Computed values

r²SCAN predicts that Ca3Mn4Si4 (I4/mmm) has a calculated band-gap energy of 0.0 eV.
r²SCAN gives orthorhombic IrNb (Pmma) a calculated band-gap energy of 0.0 eV. Measurements on IrNb (phase not stated) find a band gap of 0 eV (a metal, no gap).
HSE06 gives rhombohedral Ge2I2Te (R-3m) a calculated band-gap energy of 1.6 eV.
HSE06 predicts that MgTa2O6 (P42/mnm) has a calculated band-gap energy of 4.4 eV. Experimentally, it has an optical gap of 4.28 eV (at an unstated temperature, from the absorption edge in transmission, on a single crystal).
HSE06 predicts that monoclinic Hf3S4Se2 (C2/m) has a calculated band-gap energy of 1.6 eV.
HSE06 predicts that rhombohedral BiCs3Sn3 (R3c) has a calculated band-gap energy of 1.6 eV.
r²SCAN predicts that TlLaF6 (P1) has a calculated band-gap energy of 3.1 eV.
r²SCAN gives rhombohedral lithium hexafluorosilicate (Li2SiF6) (R3) a calculated band-gap energy of 9.6 eV.